{"formula": "cubic InIrTiSr", "sg": "F-43m, no. 216", "xc": "GGA-PBEsol", "remark": "without LO-TO splitting", "highest zone-center phonon frequency [cm-1]": 202}
{"formula": "tetragonal VTi2C3", "sg": "P4/mmm, no. 123", "xc": "GGA-PBEsol", "resistivity from phonons at 300 K (in the basal plane) [μΩ cm]": 54.12, "resistivity from phonons at 300 K (along c) [μΩ cm]": 36.97, "electron-phonon coupling constant λ": 0.706, "electrons' mean free path at 300 K [nm]": 3.717}
{"formula": "Sb2Se2Te", "sg": "C2/m", "xc": "DFT-LDA", "volume [Å³/atom]": 26.9, "measured": "Sb2Se2Te (R3m): volume = 28.79 Å³/atom (diffraction)"}
{"formula": "tetragonal ZnLiCsSe2", "sg": "I-4m2, no. 119", "case": "lattice fixed to that of CsLiZnS2", "xc": "HLE17", "theoretical smallest direct gap [eV]": 3.128}
{"formula": "tetragonal ordered Al0.5In0.5O", "sg": "I4mm, no. 107", "xc": "r²SCAN", "volume [Å³/atom]": 15.0}
{"formula": "tetragonal Pt2BaAs", "sg": "I-42d, no. 122", "case": "ε_[110] = -1%, uniaxial", "xc": "r²SCAN", "volume [Å³/atom]": 27.6}
{"formula": "trigonal NiPb2F6", "sg": "P-3, no. 147", "xc": "r2SCAN+rVV10", "remark": "without LO-TO splitting", "highest zone-center phonon frequency [cm-1]": 436}
{"formula": "Zn2Cd2SSe2Te", "sg": "Amm2", "xc": "Stillinger-Weber (force field)", "volume [Å³/atom]": 25.8}
{"formula": "trigonal ordered MgPb2Se2.5Te0.5", "sg": "P3m1, no. 156", "xc": "evGW0@r2SCAN", "theoretical band gap [eV]": 1.53}
{"formula": "cubic BiAgMgSr", "sg": "F-43m, no. 216", "xc": "GGA-PBEsol", "shear modulus (Hill average) [GPa]": 7.53, "Young's modulus (Hill average) [GPa]": 21.30, "elastic constant C11 [GPa]": 66.86, "elastic constant C12 [GPa]": 29.08, "elastic constant C44 [GPa]": 3.61, "Poisson's ratio (Hill average)": 0.415}
{"formula": "MgYAgCu", "sg": "F-43m", "xc": "LAK", "formation energy [eV/atom]": -0.16}
{"formula": "LiNbO2", "sg": "P63/mmc", "case": "-2% uniaxial strain along [11-20]", "xc": "GGA-PBEsol", "remark": "without LO-TO splitting", "highest zone-center phonon frequency [cm-1]": 714}
{"formula": "CaAuSi", "sg": "P4/nmm", "xc": "GGA-PBEsol", "elastic constant C33 [GPa]": 104.1, "elastic constant C44 [GPa]": 36.36, "Drude plasma energy (mean over directions) [eV]": 3.848, "Drude plasma energy (in the basal plane) [eV]": 4.223, "Drude plasma energy (along c) [eV]": 2.959, "resistivity times mean free path, ρλ (mean over directions) [10⁻¹⁶ Ω m²]": 16.32}
{"formula": "tetragonal NiRuMo2", "sg": "P4/mmm, no. 123", "xc": "HSE", "formation energy [eV/atom]": 0.03}
{"formula": "tetragonal In2VNb5", "sg": "I4/mmm, no. 139", "xc": "MACE-MPA-0 (machine-learned potential)", "volume [Å³/atom]": 18.6}
{"formula": "orthorhombic ordered BaTeSe0.5S1.5", "sg": "Fmm2, no. 42", "xc": "r²SCAN", "volume [Å³/atom]": 29.4}
{"formula": "monoclinic Cu2MgSiTe3Se", "sg": "Cm, no. 8", "xc": "GGA-PBEsol", "bulk modulus [GPa]": 57}
{"formula": "TaRu2RhAl2", "sg": "P4mm", "xc": "SOGGA", "formation energy [eV/atom]": -0.68}
{"formula": "BAl3N2P2", "sg": "P3m1", "xc": "MACE-MPA-0 (machine-learned potential)", "lowest optical phonon at the zone centre (negative if imaginary) [cm⁻¹]": -504.5}
{"formula": "HfPtSi", "sg": "F-43m", "case": "at 5 GPa", "xc": "HSE06+BSE", "refractive index at 589 nm with excitons": 4.425}
{"formula": "trigonal Ca3As2", "sg": "P-3m1, no. 164", "xc": "PET-MAD-S 1.6 (machine-learned potential)", "remark": "doubtful: it relaxed to a cell whose proportions differ from the given one's by over 8%", "formation energy [eV/atom]": -1.36}
{"formula": "orthorhombic ordered BaPtZn0.25Cd0.75", "sg": "Imm2, no. 44", "xc": "PET-MAD-S 1.6 (machine-learned potential)", "transverse speed of sound in a polycrystal [km/s]": 1.369, "elastic Debye temperature [K]": 151.3}
{"formula": "ScHgGaAl", "sg": "Pmmm", "xc": "HISS", "density of states within about 0.2 eV of the Fermi level [states/eV per atom]": 0.248, "mean Fermi velocity [10⁵ m/s]": 10.12, "shear modulus (Hill average) [GPa]": 54.16, "Young's modulus (Hill average) [GPa]": 134.7, "Poisson's ratio (Hill average)": 0.243, "longitudinal speed of sound in a polycrystal [km/s]": 4.543}
{"formula": "monoclinic Ti2ZrSSe5", "sg": "Cm, no. 8", "xc": "PET-OMAD-S (machine-learned potential)", "remark": "doubtful: it includes the strain energy of another functional's geometry", "formation energy [eV/atom]": -1.23}
{"formula": "zinc-blende SrO", "sg": "F-43m, no. 216", "xc": "r2SCAN-L", "theoretical smallest direct gap [eV]": 3.344, "measured": "SrO (NaCl type, Fm-3m): smallest direct gap = 5.79 eV (single crystal, 2 K, direct gap at X point)"}
{"formula": "wurtzite MgTe", "case": "ε_[11-20] = -3%, uniaxial", "xc": "GGA-PBEsol", "lowest optical phonon at the zone centre (negative if imaginary) [cm⁻¹]": 34.10, "mean electronic relative permittivity": 5.616, "long-wavelength refractive index (mean over directions)": 2.370}
{"formula": "orthorhombic GaTl3O4Cl4", "sg": "Fmm2, no. 42", "xc": "r2SCAN+D4", "volume [Å³/atom]": 19.9}
{"formula": "orthorhombic Ga3PAsSb", "sg": "C222_1, no. 20", "xc": "PET-OMAD-S (machine-learned potential)", "elastic Debye temperature [K]": 309.9}
{"formula": "antiperovskite Ca3SnO", "sg": "Pm-3m", "xc": "DFT-LDA", "volume [Å³/atom]": 20.8, "measured": "volume = 22.59 Å³/atom (diffraction)"}
{"formula": "hexagonal BiCa", "sg": "P6_3/mmc, no. 194", "case": "(0001) plane strained biaxially by -0.8%", "xc": "r²SCAN", "strain normal to the (0001) plane [%]": 0.205}
{"formula": "La4C4SO3", "sg": "Cm", "xc": "MACE-MPA-0+D3(BJ) (machine-learned potential)", "formation energy [eV/atom]": -1.74}
{"formula": "monoclinic KSeO2H", "sg": "P2_1/m, no. 11", "xc": "r²SCAN", "lowest optical phonon at the zone centre (negative if imaginary) [cm⁻¹]": 52.07, "mean electronic relative permittivity": 2.778, "long-wavelength refractive index (mean over directions)": 1.667}